crystal, space group, theory, remark, formation enthalpy [eV per atom], measured
hexagonal WNi2, "P6/mmm, hexagonal", LDA, -, -0.09, -
InAl5P6, R3, PBEsol, -, -0.51, -
tetragonal Y2ScZn3, "P4/mmm, tetragonal", WC, doubtful: it includes the strain energy of another functional's geometry, -0.36, -
tetragonal Na3CuCl4, "I-42m, tetragonal", AM05, doubtful: it includes the strain energy of another functional's geometry, -1.34, -
hexagonal Hf5In, "P-62m, hexagonal", PBEsol, -, -0.08, -
tetragonal Ba2TlNbO6, "I4/m, tetragonal", HSE06, -, -2.41, -
hexagonal CaZnOS (calcium zinc oxysulfide), "P63mc, hexagonal", r2SCAN, -, -2.10, -
rhombohedral BaGa2As2, "R-3m, rhombohedral", MS0, doubtful: it includes the strain energy of another functional's geometry, -0.65, -
NaBaBi, P4/nmm, PET-OMat-S (machine-learned potential), -, -0.73, -
orthorhombic BaAl2O4 (barium aluminate), "Ama2, orthorhombic", PBEsol+D3, -, -3.17, "BaAl2O4 (P63): formation enthalpy -2324 kJ/mol (298 K, Kubaschewski's thermochemical tables)"
rhombohedral Au3VSSe3, "R3m, rhombohedral", r2SCAN+rVV10, -, -0.24, -
trigonal ScCu2GaO4, "P-3m1, trigonal", rev-vdW-DF2, -, -2.00, -
tetragonal CaAgPtGe2, "I-4m2, tetragonal", BLYP, -, -0.47, -
cubic InSnSb, "F-43m, cubic", MS-B86bl, -, 0.13, -
tetragonal Pb4ZnTeSe4, "I4/m, tetragonal", PET-OMAD-S (machine-learned potential), -, -0.43, -
CsSrBr3, Pnma, HSE06, -, -2.24, -
orthorhombic AuGa, "Pnma, orthorhombic", HSE06, doubtful: it relaxed to a cell whose proportions differ from the given one's by over 8%, -0.23, -
CoSn2, I4/mcm, SCAN+rVV10, -, 0.04, -
orthorhombic PSF3 (thiophosphoryl fluoride), "Pmn21, orthorhombic", PET-MAD-S 1.6+D3(BJ) (machine-learned potential), -, -2.16, -
tetragonal ZrTi2Al4, "I4/mmm, tetragonal", r2SCAN, -, -0.49, -
tetragonal BaZn4Si3, "P4/mmm, tetragonal", HSE06, doubtful: it includes the strain energy of another functional's geometry, -0.17, -
Ti2Ni3, C2/m, rev-vdW-DF2, doubtful: it includes the strain energy of another functional's geometry, -0.39, -
In3Al2As5, I-4m2, r2SCAN, -, -0.47, -
tetragonal AuSbAs2, "I-42d, tetragonal", HSE06, -, 0.10, -
AgZn2Ga, R3m, LDA, -, 0.00, -
CaCd2Zn2Te5, R3m, r2SCAN, -, -0.73, -
LaNi3Cu2, Cmmm, MACE-MPA-0 (machine-learned potential), -, -0.26, "LaNi3Cu2 (P6/mmm): formation enthalpy -128.3 kJ/mol, or -0.2216 eV/atom (298 K)"
tetragonal Ca2AsCl, "P4/mmm, tetragonal", rSCAN, -, -1.88, -
monoclinic Li3H3I2ClBr3, "Cm, monoclinic", LDA, -, -1.28, -
orthorhombic Al4Sb3Se, "Pmm2, orthorhombic", LDA, -, -0.13, -
orthorhombic Nb2Ir3, "Immm, orthorhombic", LDA, -, -0.49, -
tetragonal W2MoPt, "P4/mmm, tetragonal", PET-MAD-S 1.6 (machine-learned potential), -, 0.03, -